Computed values

intermetallic BaAg2Sn (R-3m) by MS-PBEl → volume 28.8 Å³ per atom
TaNb3Mo4 (Pmmm) by HSE06 hybrid DFT → volume 16.5 Å³ per atom
CsCl-type AlMo by r2SCAN meta-GGA → volume 15.0 Å³ per atom
magnesium zinc oxide (MgZn2O3) (P3m1), at 5 GPa by DFT (PBEsol) → volume 11.5 Å³ per atom
CsBrF6 (R-3m) by PET-MAD-S 1.6 (machine-learned potential) → volume 18.5 Å³ per atom [experiment: CsBrF6 (R-3): volume = 17.48 Å³/atom (diffraction)]
Hf3CN (R3m) by r²SCAN+D3(BJ)-ATM → volume 14.3 Å³ per atom
Ti3ZnGa3Ge2 (P-62m) by MACE-MPA-0 (machine-learned potential) → volume 15.9 Å³ per atom
Ag2InScO4 (P-3m1) by r2SCAN meta-GGA → volume 14.3 Å³ per atom
GeC (R-3m), +1.5% biaxial strain in the (10-10) plane by PET-OMat-S (machine-learned potential) → volume 12.9 Å³ per atom
alpha-PbO2-type MgH2, initial structure: Pbcn by PET-OMAD-S (machine-learned potential) → volume 9.8 Å³ per atom [experiment: MgH2 (P42/mnm): volume = 10.27 Å³/atom (diffraction)]
alpha-As2Te3 (C2/m), -4.5% [001] uniaxial strain by r²SCAN+D3(BJ)+SOC → volume 28.5 Å³ per atom [experiment: unstrained As2Te3 (C2/m): volume = 28.35 Å³/atom (300 K, diffraction)]
lithium aluminum oxide (LiAlO2) (I-42d) by DFT (PBEsol) → volume 10.1 Å³ per atom [experiment: LiAlO2 (P41212): volume = 10.43 Å³/atom (345 K, diffraction)]
Hg4CdSe2Te3 (Imm2), -0.5% biaxial strain in the (010) plane by PET-OMat-S (machine-learned potential) → volume 34.0 Å³ per atom
intermetallic Ru2NiAl3 (P-3m1) by DFT (PBEsol) → volume 12.7 Å³ per atom
trigonal Se (P3121) by HSE06+D3 → volume 29.5 Å³ per atom [experiment: volume = 27.10 Å³/atom (diffraction)]
strontium zinc oxide (Sr4ZnO5) (I4/mmm) by rigid-ion Morse (force field) → volume 15.8 Å³ per atom
indium gallium nitride (InGa3N4) (Amm2), (001) in-plane biaxial strain of +2% by PET-OMAD-S (machine-learned potential) → volume 12.6 Å³ per atom
Pd2Co2Sr3BaN2 (Fmmm) by PET-MAD-S 1.6 (machine-learned potential) → volume 20.8 Å³ per atom
Sr2SSe (P4/mmm) by r²SCAN-L → volume 29.0 Å³ per atom
zinc germanide (Zn2Ge) (Fm-3m) by r²SCAN-L → volume 17.9 Å³ per atom
hafnium ruthenium cobalt silicide (HfRuCoSi) (F-43m) by MACE-MPA-0 (machine-learned potential) → volume 13.9 Å³ per atom
SrCuIn2Ge (I4mm) by DFT (PBEsol) → volume 22.4 Å³ per atom
Al4AsSb3 (P3m1) by DFT-LDA → volume 26.8 Å³ per atom
GeSi3 (P3m1), (0001) in-plane biaxial strain of -2.4% by WC → volume 19.9 Å³ per atom
Pt2Cu2AsPS4 (Cm), at 8 GPa by DFT (PBEsol) → volume 15.8 Å³ per atom
RbCO3 (R-3c), -1.2% biaxial strain in the (11-20) plane by PET-OMat-S (machine-learned potential) → volume 21.0 Å³ per atom [experiment: unstrained RbCO3 (P21/c): volume = 15.37 Å³/atom (diffraction)]
TiAgZnAl (F-43m) by r²SCAN+SOC → volume 15.7 Å³ per atom
Al3InN3As (Pm), at 16 GPa by rMS-RPBEl → volume 13.0 Å³ per atom
ScTi2N (Cmmm) by DFT (PBEsol) → volume 14.7 Å³ per atom
NaCl-type BaO, (001) in-plane biaxial strain of -1% by r2SCAN meta-GGA → volume 21.0 Å³ per atom
thallium cadmium rhodium fluoride (TlCdRhF6) (P312) by HSE06 hybrid DFT → volume 18.7 Å³ per atom
Tl4SiGe3P4 (Cm) by PET-MAD-S 1.6 (machine-learned potential) → volume 25.8 Å³ per atom